First-principles data

| Compound | Symmetry | Case | Functional | Average volume per atom [Å^3/atom] | lab value |
|---|---|---|---|---|---|
| Fe₅Ca | P6/mmm | - | DFT (PBEsol) | 13.6 | - |
| ordered Ba₀.₅Sr₀.₅O | P4/mmm | - | OFR2 | 18.9 | - |
| FeRuP₄ | P2/m | ε_biax = +2% in the (001) plane | hybrid DFT (HSE06) | 13.8 | - |
| Ta₃Si₅C₈ | P3m1 | - | DFT (PBEsol) | 11.7 | - |
| μ-Co₆Nb₇ | - | +1% [112̄0] uniaxial strain | DFT (r2SCAN) | 14.1 | - |
| Na₃Ba₂Se₂Te₂ | I4/mmm | - | PET-OMAD-S (machine-learned potential) | 31.4 | - |
| InCs₂Br₅ | P4/mmm | - | PET-OMat-S (machine-learned potential) | 44.0 | - |
| Zn₃Hg₃Se₄Te₂ | P3m1 | -3% [0001] uniaxial strain | DFT (PBEsol) | 27.1 | - |
| ordered LaZn₃Si₀.₅Ge₀.₅ | Amm2 | - | DFT (PBEsol) | 18.4 | - |
| ZnO₂ | P4₂/mnm | - | PET-OMAD-S (machine-learned potential) | 10.2 | - |
| MoRe₂Te₆ | C2/m | - | rev-vdW-DF2 | 24.7 | - |
| Ga₂STe₂ | Imm2 | - | DFT (PBEsol) | 27.9 | - |
| RhCu₂I₆ | R3̄ | - | rVV10 | 30.0 | - |
| calcite-type FeBO₃ | - | +1% [0001] uniaxial strain | DFT (PBEsol) | 8.8 | unstrained FeBO3 (R-3c): volume 8.95 Å³/atom (diffraction) |
| C3HClTe3 | P21/c | - | rVV10 | 23.0 | - |
| ordered Si₀.₅Ge₀.₅ | P6₃mc | - | GFN1-xTB (tight binding) | 23.1 | - |